DFT results

Q: What does HSE give for A15 V$_{3}$Au (+2.4% (001) biaxial strain)?
A: The softest optical mode frequency at q = 0 (negative if unstable) is 92.21 cm⁻¹.

Task: estimate the HSE result for HgPb$_{2}$Cl$_{4}$ [C2/m, No. 12].
Answer: calculated minimum direct energy gap 2.695 eV and m$_{h}$* (harmonic average over directions) 0.640 m₀

Task: estimate the r²SCAN result for AgCu [R$\bar{3}$m, No. 166].
Answer: enthalpy of formation 0.15 eV/atom

Task: estimate the r²SCAN result for K$_{2}$AgRhF$_{6}$ [Fm$\bar{3}$m, No. 225] (remark: without LO-TO splitting).
Answer: ω$_{max}$(Γ) 524 cm⁻¹

Q: What does r²SCAN+rVV10 give for Hg2Pb2AsP2Sb [C2]?
A: The volume per atom is 29.5 A^3/atom.

Q: What does PET-OMat-S (machine-learned potential) give for In2Ga2AlSb5 [R3m]?
A: The polycrystalline shear modulus in the Voigt-Reuss-Hill approximation is 21.93 GPa, the polycrystalline Young's modulus (Hill) is 55.95 GPa, the C11 is 74.36 GPa, the C12 is 27.41 GPa, the C13 is 22.39 GPa and the C33 is 80.58 GPa.

Task: estimate the GGA-PBEsol result for ordered ZnSe$_{0.5}$Te$_{0.5}$ [R3m, No. 160] (remark: without LO-TO splitting).
Answer: ω$_{max}$(Γ) 225 cm⁻¹

Task: estimate the r²SCAN+rVV10 result for SnSb4Se7 [P-3m1].
Answer: unit-cell edge length a 4.059 Å, unit cell dimension c 22.78 Å, crystal density 5.919 g/cm3 and mean distance to the closest neighbouring atom 2.851 Å

Task: estimate the PET-OMAD-S (machine-learned potential) result for LaRhH$_{6}$ [R$\bar{3}$m, No. 166] (remark: doubtful: it relaxed to a cell whose proportions differ from the given one's by over 8%).
Answer: polycrystalline shear modulus in the Voigt-Reuss-Hill approximation 44.15 GPa, polycrystalline Young's modulus (Hill) 119.5 GPa, C11 196.1 GPa, C12 105.1 GPa, C13 96.45 GPa and C33 232.3 GPa

Task: estimate the GGA-PBEsol result for ScGaZnO$_{4}$ [R3m, No. 160] (+0.75% (0001) biaxial strain) (remark: without LO-TO splitting).
Answer: ω$_{max}$(Γ) 647 cm⁻¹

Experiment gives BN (hexagonal, AA' stacking, P63/mmc) a highest zone-centre phonon of 1367 cm⁻¹ (infrared spectroscopy).
Task: estimate the optPBE-vdW result for wurtzite BN (remark: without LO-TO splitting).
Answer: ω$_{max}$(Γ) 1113 cm⁻¹

Q: What does HSE give for ordered VCoSi$_{0.25}$Ge$_{0.75}$ [P$\bar{4}$3m, No. 215] (remark: without LO-TO splitting)?
A: The ω$_{max}$(Γ) is 395 cm⁻¹.

Q: What does GGA-PBEsol give for CaSr$_{2}$Sb$_{2}$ [P$\bar{3}$m1, No. 164]?
A: The enthalpy of formation is -1.00 eV/atom.

Q: What does SOGGA give for CsHgBiBr$_{3}$Cl$_{3}$ [P1, No. 1]?
A: The ⟨ε$_{∞}$⟩ is 3.306 and the long-wavelength index of refraction (isotropic average) is 1.818.

Q: What does HISS give for CaPdSb$_{2}$O$_{6}$ [R3, No. 146]?
A: The calculated minimum direct energy gap is 2.715 eV.

Q: What does RPA@r²SCAN give for Ru$_{2}$NiGa [P4/mmm, No. 123] (remark: doubtful: it includes the strain energy of another functional's geometry)?
A: The enthalpy of formation is -0.08 eV/atom.

Q: What does GGA-PBEsol give for Ti$_{3}$Mn [Immm, No. 71]?
A: The softest optical mode frequency at q = 0 (negative if unstable) is 92.72 cm⁻¹.

Q: What does MACE-MPA-0 (machine-learned potential) give for ordered Ta$_{1.5}$Nb$_{2.5}$Pt [Amm2, No. 38]?
A: The K$_{0}$ is 197 GPa.

Q: What does PET-MAD-S 1.6 (machine-learned potential) give for kotulskite (PdTe) [P6$_{3}$/mmc, No. 194] (-2.4% (10$\bar{1}$0) biaxial strain) (remark: without LO-TO splitting)?
A: The ω$_{max}$(Γ) is 181 cm⁻¹.

Q: What does r²SCAN+SOC give for La$_{2}$GeMoO$_{8}$ [I$\bar{4}$, No. 82] (+1.6% (001) biaxial strain)?
A: The strain energy E$_{s}$ is 4.876 meV atom⁻¹ and the mean in-plane normal stress in the tension-positive convention is 3.502 GPa.

Task: estimate the r²SCAN+rVV10 result for CaCdBi2S4Br2 [C2/m].
Answer: m$_{h}$* (harmonic average over directions) 0.835 m₀

Q: What does AM05 give for Pt$_{6}$AuAs [Fm$\bar{3}$m, No. 225] (using the Pt$_{6}$AuSb cell parameters)?
A: The density of states within about 0.2 eV of the Fermi energy is 1.017 states/eV per atom.

Task: estimate the PET-MAD-S 1.6 (machine-learned potential) result for TaNbMoP$_{3}$ [R3, No. 146].
Answer: polycrystalline shear modulus in the Voigt-Reuss-Hill approximation 114.7 GPa, polycrystalline Young's modulus (Hill) 282.2 GPa, C11 270.7 GPa, C12 93.14 GPa, C13 122.5 GPa and C33 378.7 GPa

Task: estimate the RPA@r²SCAN result for IrAg$_{2}$Cu$_{3}$ [P2/m, No. 10].
Answer: enthalpy of formation 0.17 eV/atom